First-principles data

Ca3AgAl3Ge2 [P-62m] by r²SCAN → cell volume per atom 21.0 Å^3/atom
Ca3Ni4As4 [#71] by r²SCAN → cell volume per atom 16.6 Å^3/atom
CaRhGe [#129] by r²SCAN → cell volume per atom 20.2 Å^3/atom
VFeCo4Ga2 [#141] by r²SCAN → cell volume per atom 11.6 Å^3/atom
CaCu7O12 [#204] by r²SCAN → cell volume per atom 9.4 Å^3/atom
CuAsS2 [#62] by r²SCAN → cell volume per atom 19.5 Å^3/atom
Er5Co2Te2 [#63] by r2SCAN+rVV10 → cell volume per atom 23.6 Å^3/atom
Y2PPo [#166] by r²SCAN → cell volume per atom 27.0 Å^3/atom
Nd2Er3Te6 [#12] by r2SCAN+rVV10 → cell volume per atom 31.7 Å^3/atom
LaAgOTe [P4/nmm] by r²SCAN → cell volume per atom 22.4 Å^3/atom
LaMnFeGe2 [#119] by r²SCAN → cell volume per atom 18.9 Å^3/atom
Ba4Cu3Mn2O4S4 [#72] by r²SCAN → cell volume per atom 17.9 Å^3/atom
AgCuSe2 [#14] by r2SCAN+rVV10 → cell volume per atom 20.0 Å^3/atom
PdAg7 [#225] by r²SCAN → cell volume per atom 16.9 Å^3/atom
LaTe2 [#28] by r2SCAN+rVV10 → cell volume per atom 32.0 Å^3/atom [measured: LaTe2 (P4/nmm): volume = 31.74 Å³/atom (diffraction)]
Tb2RhIr [#225] by r²SCAN → cell volume per atom 19.9 Å^3/atom
BiAuO2 [P21/m] by HSE → cell volume per atom 17.9 Å^3/atom
LaScPd [#129] by r²SCAN → cell volume per atom 25.3 Å^3/atom
TbScS3 [#62] by r2SCAN+rVV10 → cell volume per atom 21.1 Å^3/atom
orthorhombic Sc2W3O12 by r2SCANh → cell volume per atom 18.3 Å^3/atom [measured: volume = 18.19 Å³/atom (100 K, diffraction)]
Nd3AlGe3 [#44] by r²SCAN → cell volume per atom 24.2 Å^3/atom
Y2MgS3 [#164] by r²SCAN → cell volume per atom 20.1 Å^3/atom
NiPt3Si4 [Pm] by r²SCAN → cell volume per atom 14.3 Å^3/atom
OsSbSe [P21/c] by r2SCAN+rVV10 → cell volume per atom 19.9 Å^3/atom